Calculated properties

- Pb$_5$Se$_3$Te$_2$ [Immm], at 1 GPa: r2SCAN+rVV10 theoretical band gap 0.5 eV
- Mg2Ga2Se3Te2 [P-3m1], on the lattice of Mg2Al2Se3Te2: PBEsol+D3 theoretical band gap 1.0 eV
- Al$_2$O$_3$ [R3m], -1.5% biaxial strain in the (0001) plane: DFT-PBEsol theoretical band gap 4.3 eV [experiment: unstrained Al2O3 (R-3c): band gap 9.0 eV]
- TiMo$_4$Al$_3$ [I4/mmm], on the lattice of TiCu4Al3: DFT (r2SCAN) theoretical band gap 0.0 eV
- HfTaNb$_2$C$_4$ [Cmmm]: r2SCAN+SOC theoretical band gap 0.0 eV
- SrSbH [P2$_1$/m]: hybrid DFT (HSE06) theoretical band gap 0.6 eV
- LaNiSb [F$\bar{4}$3m]: WC theoretical band gap 0.5 eV
- Ta$_3$V$_2$CN$_4$ [P$\bar{6}$m2]: PBEsol+SOC theoretical band gap 0.0 eV
- KCdTlCl$_6$ [P312]: DSH theoretical band gap 5.6 eV
- Rb$_2$CdF$_4$ [I4/mmm], +1.6% biaxial strain in the (001) plane: HSEsol theoretical band gap 5.8 eV
- MgLa$_2$SnO$_6$ [R$\bar{3}$], +2.4% uniaxial strain along [0001]: HISS theoretical band gap 7.2 eV
- wurtzite InP [P63mc], +1.5% uniaxial strain along [1-100]: WC theoretical band gap 0.4 eV [experiment: InP (P63mc): band gap 1.42 eV (nanostructure, 300 K, photoluminescence)]